Within GLLB-SC, monoclinic MgZn3S2Te2 (C2) (uniaxial [100] strain of -1.6%) is found to have a computed smallest direct gap of 2.750 eV.

primitive mixed CuAu Cu2ZnSnSe4 was studied in rev-vdW-DF2, where its formation energy equals -0.37 eV per atom. When Cu2ZnSnSe4 (I-4) is measured, the formation enthalpy is -392 kJ/mol (calorimetry of direct synthesis from the elements).

Within r²SCAN, orthorhombic ScGaN2 (Pmn2_1) is found to have a volume of 12.9 Å³ per atom.

Within WC, orthorhombic CrB (under +1.2% shear between [100] and [010]) is found to have a density of states within about 0.2 eV of the Fermi level of 0.673 states/eV per atom and a mean Fermi velocity of 3.388 10⁵ m/s.

Within r²SCAN, hexagonal TiB2 is found to have an electron-phonon coupling constant λ of 0.118 and an electrons' mean free path at 300 K of 37.11 nm.

triclinic TiGeSn2S4Se4 (P1) was studied in rVV10 (remark: doubtful: it relaxed to a cell whose proportions differ from the given one's by over 8%), where its volume equals 24.1 Å³ per atom.

Within PBEsol, BaYSe2F (P4/mmm) is found to have a mean electron effective mass of 0.31 electron masses.

Within HSE06, tetragonal FrCs4HBr4 (I4/m) (remark: doubtful: it includes the strain energy of another functional's geometry) is found to have an energy of mixing from Fr5HBr4 and Cs5HBr4 in the I4/m structure of 0.591 meV/atom.

SrAlF6 (Fm-3m) (+3.6% biaxial strain in the (001) plane) was studied in LDA, where its density of states within about 0.2 eV of the Fermi level equals 1.731 states/eV per atom.

CsKZrF6 (P312) (-4.5% biaxial strain in the (10-10) plane) was studied in r²SCAN (remark: without LO-TO splitting), where its highest zone-center phonon frequency equals 571 cm⁻¹.

BaSrH3Br (C2/m) was studied in r²SCAN, where its lattice constant a equals 16.60 Å, its lattice constant b equals 4.295 Å, its lattice constant c equals 7.493 Å, its density equals 4.272 g/cm³, its mean distance to the nearest neighbour equals 2.654 Å and its β of the conventional cell equals 116.4 °.

Within HSE06, trigonal CaBi2O6 (P-31m) (ε_biax = -0.5% in the (0001) plane) is found to have a computed smallest direct gap of 3.193 eV, an energy relative to the unstrained cell of 0.596 meV/atom and a mean in-plane stress, positive in tension of -1.304 GPa.

rhombohedral ScC3O6H3 (R3m) (lattice parameters set to YC3O6H3 values) was studied in r²SCAN, where its static dielectric constant equals 13.9.

cubic LiMgPtSn (F-43m) was studied in LDA, where its volume equals 16.0 Å³ per atom. Experimentally, it has a volume of 16.36 Å³/atom (diffraction).

Within mBEEF, monoclinic TaNbWC2 (P2/m) is found to have a density of states within about 0.4 eV of the Fermi level of 0.447 states/eV per atom.

orthorhombic In2GaAl2Sb5 (Imm2) was studied in HSE06, where its computed band gap equals 1.02 eV.